{"formula": "Bi2Se2Te", "sg": "No. 71", "xc": "r²SCAN", "calculated band gap [eV]": 0.66, "experiment": "Bi2Se2Te (alloy, R-3m): band gap = 0.25 eV (ARPES at 10-80 K)"}
{"formula": "Cu7Ag", "sg": "No. 139", "xc": "MACE-MPA-0 (machine-learned potential)", "B0 [GPa]": 124}
{"formula": "(001)-oriented VZnO3 surface", "sg": "No. 2", "case": "slab thickness = 5.0 Å", "xc": "r²SCAN", "electron affinity χ [eV]": 4.36}
{"formula": "In2AuNi5", "sg": "No. 139", "xc": "r²SCAN", "remark": "doubtful", "volume per atom [A^3/atom]": 13.6}
{"formula": "U2Co2In", "sg": "P4/mbm", "case": "Zr substituting for U, 1 in 12", "xc": "HSE", "density of states within about 0.4 eV of the Fermi energy [states/eV per atom]": 0.744}
{"formula": "NiZnMg2O4", "sg": "No. 65", "xc": "vdW-DF-cx+U+SOC", "remark": "not the ground state; doubtful: it includes the strain energy of another functional's geometry", "alloy formation enthalpy from the Cmmm parent compounds Mg3NiO4 and Zn3NiO4 [meV atom⁻¹]": -10.84}
{"formula": "InGa4P2As3", "sg": "I-4m2", "xc": "GGA-PBEsol", "lowest zone-center optical phonon frequency (negative if imaginary) [cm^-1]": 57.10}
{"formula": "Nb3Bi", "sg": "Pm-3n", "case": "Cd substituting for Bi, 1 in 8", "xc": "r²SCAN", "substitution energy [eV]": 1.13}
{"formula": "(11-20)-oriented NiCo3 surface", "sg": "No. 166", "case": "slab thickness = 3.7 Å", "xc": "vdW-DF-C09", "total magnetic moment per atom [μB per atom]": 1.52}
{"formula": "Hf2TiO6", "sg": "P42/mnm", "case": "(001) surface, 18.7 Å film", "xc": "GGA-PBEsol", "surface energy [J/m²]": 2.00}
{"formula": "TiS2", "sg": "I41/amd", "case": "Ga substituting for Ti, 1 in 8", "xc": "r²SCAN", "substitution energy [eV]": 3.83}
{"formula": "Bi2FeZr6", "sg": "No. 157", "case": "Sn_Bi, on 1 of 6 sublattice sites", "xc": "LDA", "remark": "doubtful: it includes the strain energy of another functional's geometry", "substitution energy [eV]": -0.17}